DFT results

compound, symmetry, system, method, remark, result, measured
trigonal Cd2HgS2Te, P3m1, -, PBEsol, -, GH 14.70 GPa; Hill Young's modulus EH 40.35 GPa; C11 76.80 GPa; C12 42.31 GPa; C13 37.56 GPa; C33 84.96 GPa, -
monoclinic zirconium chromium nitride Zr4Cr3N7, C2/m, -, HSE03, -, largest local spin magnetic moment μ_spin 3.299 μ_B, -
tetragonal ZrOS, -, "(001)-plane biaxial strain: +1.5%, cell clamped out of plane", GW (G0W0 from PBE), -, calculated minimum vertical band gap 1.778 eV, -
orthorhombic ordered Mg0.5Zn0.5O, Pmma, "(100)-plane biaxial strain: +2%, cell clamped out of plane", GLLB-SC, -, calculated minimum vertical band gap 4.141 eV, "Mg0.5Zn0.5O (alloy, P63mc): band gap = 4.5 eV (film)"
trigonal Ag2CuSn intermetallic, P3m1, at p = 10 GPa, PBEsol, doubtful, DOS within ~0.2 eV of EF 0.294 states/eV per atom, -
Bi2Cd, I4/mmm, -, PBE+D3(BJ), -, mean atomic volume 28 A^3/atom, -
orthorhombic yttrium scandium indium nitride YSc2In2N5, Imm2, (001) in-plane biaxial strain of +0.8%, PBEsol, -, lowest Γ-point phonon frequency excluding acoustic modes (imaginary reported as negative) 97.93 1/cm, -
cubic Mo6AgPt intermetallic, Pm-3, -, r²SCAN, doubtful: it includes the strain energy of another functional's geometry, enthalpy of formation 0.2 eV per atom, -